Experiment gives unstrained AlAuSc (P-62c) a = 7.229, c = 7.242 Å (single crystal, 295 K, single-crystal X-ray diffraction). DFT-PBEsol gives AlAuSc (P-62c, no. 190) (-1.6% (10-10) biaxial strain) (remark: doubtful: the k-mesh, or the interpolation on it, may be too coarse) a lattice parameter c of 7.318 Å, a shortest Sc nearest-neighbour distance of 2.789 Å and a longest Sc–neighbour distance in the first coordination sphere of 3.193 Å. DFT (r2SCAN) gives ZnCd<sub>5</sub>S<sub>3</sub>Se<sub>3</sub> (P3m1, no. 156) (-0.75% (10-10) biaxial strain) a lattice parameter c of 20.54 Å, a density of 5.119 g/cc, a mean nearest-neighbor separation of 2.530 Å, a shortest Zn nearest-neighbour distance of 2.444 Å, a longest Zn–neighbour distance in the first coordination sphere of 2.503 Å and an out-of-plane strain normal to (10-10) of 0.851 %. DFT (r2SCAN) predicts that Al<sub>2</sub>W<sub>5</sub>C<sub>3</sub> (R-3m, no. 166) (-4.5% (11-20) biaxial strain) has a lattice parameter c of 46.24 Å, a density of 13.65 g/cc, a mean nearest-neighbor separation of 2.185 Å, a shortest C nearest-neighbour distance of 2.044 Å, a longest C–neighbour distance in the first coordination sphere of 2.193 Å and an out-of-plane strain normal to (11-20) of 5.343 %. DFT-PBEsol predicts that Na<sub>3</sub>NO<sub>3</sub>Se (R3c, no. 161) (remark: doubtful) has a lattice parameter c of 11.62 Å.